DFT results

Compound  Space group  Case  Theory  Remark  Result  observed
zinc orthosilicate  I-42d  pressure: 7.5 GPa  r2SCANh  -  calculated smallest direct gap 4.585 eV  Zn2SiO4 (willemite, R-3) at ambient pressure: band gap 5.4 eV
copper(I) tetracyanoborate  P-43m  +1% isotropic strain within the (110) plane  HSE06  -  calculated smallest direct gap 4.910 eV; energy difference ΔE with respect to the unstrained lattice 0.468 meV/atom; average in-plane normal stress (+ tensile, − compressive) 0.520 GPa  -
tungsten sulfide tetrabromide  P-1  -  HSE06+D3  -  calculated smallest direct gap 2.322 eV  -
carbon dioxide  Pbcn  pressure: 4.5 GPa  evGW0@r2SCAN  -  calculated smallest direct gap 10.94 eV  -
In4SnSe8  R3m  -  HSE06  -  calculated smallest direct gap 0.519 eV  -
α-rhombohedral elemental boron  -  -  PBEsol  -  calculated smallest direct gap 1.676 eV  B (amorphous): smallest direct gap 1.38 eV (film, from spectral dependence of imaginary permittivity, optical constants)
CaPbTe2  P4/mmm  -  HSE06  -  calculated smallest direct gap 1.469 eV; median energy of optical transitions 2.825 eV  -
Cd2Mg6S5Te3  P3m1  +1% isotropic strain within the (0001) plane  r2SCAN  -  calculated smallest direct gap 1.039 eV  -
In2Al3AsP4  R3m  -  M08-HX  -  calculated smallest direct gap 4.232 eV  -
TiSn3S8  P3m1  -  PBE0-1/3  -  calculated smallest direct gap 2.839 eV  -
La4Sc3InO12  P-1  -  r2SCANh  -  calculated smallest direct gap 5.810 eV  -
Li2LaYS4  I-4m2  -  HSE06  -  calculated smallest direct gap 3.151 eV  -
Al5As3Se3  Pmm2  pressure: 1.5 GPa  DD-r2SCANH  -  calculated smallest direct gap 2.290 eV  -
AlB2N3  Cm  -  HSE06@PBE  -  calculated smallest direct gap 4.333 eV  -
Cs2InBiI6  Fm-3m  +1.5% biaxial strain in the (111) plane  TPSSh  -  calculated smallest direct gap 1.073 eV  -
MgTe  R-3m  -  HSE12s  -  calculated smallest direct gap 2.841 eV; hole effective mass m_h* harmonically averaged over directions 0.454 m_0  MgTe (zincblende, F-43m): band gap 3.4 eV (direct, low temperature)
Cd3HgS4  Amm2  +0.75% isotropic strain within the (010) plane  v2-sregTM  -  calculated smallest direct gap 0.939 eV  -
hafnium triselenide  Cmcm  -0.5% isotropic strain within the (010) plane  HSE06+D3  -  calculated smallest direct gap 1.210 eV; energy difference ΔE with respect to the unstrained lattice 0.565 meV/atom; average in-plane normal stress (+ tensile, − compressive) -0.713 GPa  -
calcium pyroniobate  C2/m  +1% isotropic strain within the (001) plane  HSE06  -  calculated smallest direct gap 5.830 eV  -
lithium hexafluorostannate  P321  +1% isotropic strain within the (10-10) plane  HSE06  -  calculated smallest direct gap 7.988 eV; energy difference ΔE with respect to the unstrained lattice 0.437 meV/atom; average in-plane normal stress (+ tensile, − compressive) 0.581 GPa  -
chalcopyrite silver aluminum disulfide  I-42d  pressure: 3 GPa  PBEsol  -  calculated smallest direct gap 1.959 eV  AgAlS2 (I-42d) at ambient pressure: band gap 3.13 eV (single crystal, room-temperature gap)
Ba2ZnF6  I4/mmm  -  LDA  -  calculated smallest direct gap 5.979 eV  -
C2N4O4Te3  C2/c  at 3 GPa  MN12-SX  -  calculated smallest direct gap 1.056 eV  -
HfH2Se2  C2/m  -  DSH  -  calculated smallest direct gap 2.472 eV  -
C10H18Br2N4S2Sn  P-1  -  HSE06+D3(BJ)  doubtful: the cell's symmetry or starting geometry may have kept it from a lower structure  calculated smallest direct gap 4.554 eV  -
ScAl3B2N6  P3m1  pressure: 10 GPa  PBE0  -  calculated smallest direct gap 4.070 eV  -
C3H7NO2  P-1  -  HSE06+D3  -  calculated smallest direct gap 7.473 eV  -
AsPTe2S4  P1  -  LDA  -  calculated smallest direct gap 0.747 eV  -
Pb5HgSe6  C2/m  +1.5% isotropic strain within the (001) plane  B3PW91  -  calculated smallest direct gap 1.602 eV  -
HfTi2Se6  C2/m  -1.6% biaxial strain in the (001) plane  HSE06  doubtful  calculated smallest direct gap 0.674 eV  -
Cs2KAg3O6  C2/m  -  BLYP+D3  -  calculated smallest direct gap 0.808 eV  -
KCuF6  R-3  -  HSE06  doubtful: two programs disagree under PBEsol  calculated smallest direct gap 2.845 eV; Poisson's ratio ν_H in the Hill approximation 0.317  -